First-principles data

With r²SCAN, we obtain for ZrSiO4 (I41/amd) a r2SCAN gap without the coupling of 5.24 eV. In the lab, it shows a band gap of 6.5 eV (body-centred tetragonal, approximate).
With r²SCAN, we obtain for C₈H₄O₄Sn (C2) a r2SCAN gap without the coupling of 2.65 eV.
With r²SCAN, we obtain for the barium zinc selenide Ba₂ZnSe₃ (Pnma) a r2SCAN gap without the coupling of 2.16 eV.
With r²SCAN, we obtain for the rubidium potassium lead sulfide RbKPbS₂ (C2/m) a r2SCAN gap without the coupling of 1.28 eV.
Calculations on the strontium calcium cadmium oxide SrCaCd₂O₄ (Cmmm) with r²SCAN yield a r2SCAN gap without the coupling of 0.79 eV.
Calculations on Co2Si-type Sr₂Ge with r²SCAN yield a r2SCAN gap without the coupling of 0.67 eV.
With r²SCAN, we obtain for Mo₂TeSe₃ (P3m1) a r2SCAN gap without the coupling of 0.76 eV. In the lab, Mo2TeSe3 (alloy, P63/mmc) shows an optical gap of 1.42 eV (1 layer, photoluminescence peak).
Calculations on the tantalum sulfide TaS₄ (C2/c) with r²SCAN yield a r2SCAN gap without the coupling of 0.67 eV.
With r²SCAN, we obtain for the calcium aluminum tin hydride CaAlSnH (P3m1) a r2SCAN gap without the coupling of 0.74 eV.
Calculations on KNO (C2/m) with r²SCAN yield a r2SCAN gap without the coupling of 2.80 eV.
Calculations on Li3CrO4Cl (P4/nmm) with r²SCAN yield a r2SCAN gap without the coupling of 2.84 eV.
With r²SCAN, we obtain for the yttrium magnesium aluminum sulfide Y₃MgAlS₇ (P6₃) a r2SCAN gap without the coupling of 2.94 eV.